[DFT (PBEsol)] MoRu2, film, in (0001) orientation,, about 13 Å thick, with Co for the outermost Ru: calculated band gap = 0.00 eV
[BLYP] ZrTaC2 [Pmmn, #59], (010) facet, 6.8 Å film: calculated band gap = 0.00 eV
[HSE06+D3(BJ)] ZrTiSe2Te2 [P2/m, #10], two-dimensional crystal, 2 layers: calculated band gap = 0.00 eV
[rSCAN] AuGa2, (111) film, about 10 Å thick: calculated band gap = 0.00 eV
[TASK] ordered Sn0.5Ge0.25Si0.25 [P21/m, #11], (001) facet, 7.0 Å film, hydrogen-capped: calculated band gap = 1.26 eV
[r2SCAN+SOC] Sc3HfSn2C2 [P3m1, #156]: calculated band gap = 0.00 eV
[r2SCAN+SOC] La3Pd2Si2N3 [I4/mmm, #139]: calculated band gap = 0.00 eV
[r2SCAN meta-GGA] MgTiN2 [R-3m], (10-10) surface, 6.1 Å film: calculated band gap = 0.00 eV
[HISS] Hf6MnZn5 [Immm, #71], (001) facet, 6.8 Å film: calculated band gap = 0.00 eV
[HISS] HfSSe [C2/m, #12], two-dimensional crystal, 1 layer: calculated band gap = 1.78 eV
[SOGGA] Ca4PdIn [C2/c]: calculated band gap = 0.00 eV
[r2SCAN+rVV10] Ti2Ni3 [Cmcm], (001) surface, 6.4 Å film: calculated band gap = 0.00 eV
[vdW-DF3-opt2] YTaN2O [Pmc21, #26]: calculated band gap = 2.47 eV [experiment: YTaN2O (alloy, Pnma): band gap = 2.1 eV (diffuse reflectance)]
[HSE06 hybrid DFT] Cd2Zn3STe4 [R3m], (11-20) surface, 4.3 Å film: calculated band gap = 3.13 eV
[HSE06 hybrid DFT] TiW7O16 [P1, #1]: calculated band gap = 0.00 eV
[M05-2X] SnSO [P213]: calculated band gap = 3.49 eV
[HSE03+SOC] Cs2NaVO4 [P21/m, #11], (010) facet, 15.3 Å film: calculated band gap = 4.74 eV
[r2SCAN meta-GGA] wurtzite MgS [P63mc, #186], (11-20) facet, 18.1 Å film: calculated band gap = 4.13 eV
[HISS] BaBi2F12 [P-1, #2], two-dimensional crystal, 2 layers: calculated band gap = 5.92 eV
[HSE06 hybrid DFT] Mg3Y3Cu2Ga [P-62m, #189], (10-10) facet, 12.9 Å film: calculated band gap = 0.00 eV
[r2SCAN meta-GGA] ordered Sn0.5Ge0.5 [P63/mmc, #194], (0001) facet, 7.1 Å film, hydrogen-capped: calculated band gap = 0.36 eV
[DFT (PBEsol)] IrPTe [Pca21, #29]: calculated band gap = 0.58 eV
[HSE06 hybrid DFT] MgPbSSe [P-6m2, #187], (11-20) facet, 8.0 Å film: calculated band gap = 2.33 eV
[HSE06 hybrid DFT] MoRu3Si2 [P4/mmm, #123], (101) facet, 11.0 Å film: calculated band gap = 0.00 eV
[HSE06 hybrid DFT] Mg3Ag3Zn2 [Immm, #71], (100) facet, 5.0 Å film: calculated band gap = 0.00 eV
[HSE06 hybrid DFT] BaMg2Ge2, film, in (100) orientation,, about 9 Å thick, with Zn for the outermost Mg: calculated band gap = 0.00 eV
[AM05] Sc3Te [Cmcm, #63]: calculated band gap = 0.00 eV
[LAK] MgCd2Zn3S6 [P31m, #157]: calculated band gap = 2.73 eV
[HISS] Mn2PtAg [F222, #22]: calculated band gap = 0.00 eV
[HSE06 hybrid DFT] IrNiO4, film, in (001) orientation,, about 10 Å thick (on the ordered crystal's own axes), with S for the outermost O (remark: doubtful: the cells may be in different spin or electronic states, so their differences needn't come from the stated change): calculated band gap = 0.51 eV
[HSEsol] LaPd3RhHg [R3m]: calculated band gap = 0.00 eV
[MS2] CsZnI3 [C2/m, #12]: calculated band gap = 3.69 eV